{"formula": "Pb2AlNbO6", "sg": "P4/mmm", "case": "(110) biaxial strain, ε = +3.6%", "xc": "DFT (LDA)", "calculated smallest direct gap [eV]": 1.006}
{"formula": "SnGeO3", "sg": "C2/m", "case": "(001) biaxial strain, ε = +0.75%", "xc": "r2SCAN+D3(BJ)", "calculated smallest direct gap [eV]": 1.294}
{"formula": "BiSbTe3", "case": "sheet, +1.5% biaxial strain in its plane", "xc": "DFT (PBEsol)", "calculated smallest direct gap [eV]": 0.947}
{"formula": "HfGeSi2O8", "sg": "I-4m2", "case": "-3% biaxial (001) strain at constant perpendicular cell length", "xc": "PBE0", "calculated smallest direct gap [eV]": 4.790}
{"formula": "AlN", "sg": "P6_3/mmc", "xc": "DFT (LDA)", "calculated smallest direct gap [eV]": 5.157, "experimental value": "AlN (F-43m): smallest direct gap 5.93 eV (film, spectroscopic ellipsometry)"}
{"formula": "Ca3SbPO8", "sg": "R3m", "case": "on the lattice of Ca3AsPO8", "xc": "HSE06@PBE", "calculated smallest direct gap [eV]": 5.311}
{"formula": "CdSeO3", "sg": "Pnma", "case": "[010]–[100] shear strain: +2.25%", "xc": "GLLB-SC", "calculated smallest direct gap [eV]": 5.400}
{"formula": "HgMg3S4", "sg": "Pm", "case": "at 4.5 GPa", "xc": "HSE06@PBE", "calculated smallest direct gap [eV]": 2.969}